DFT results

| Compound | Symmetry | System | Method | Remark | ω_max(Γ) [cm-1] | measured |
|---|---|---|---|---|---|---|
| D022 titanium trialuminide | - | (001) biaxial strain, ε = +1.5% | DFT-PBEsol | without LO-TO splitting | 329 | - |
| delafossite LaCuO2 | R-3m | - | DFT-PBEsol | without LO-TO splitting | 654 | highest zone-centre phonon 652 cm⁻¹ (3-layer polytype, powder, Raman) |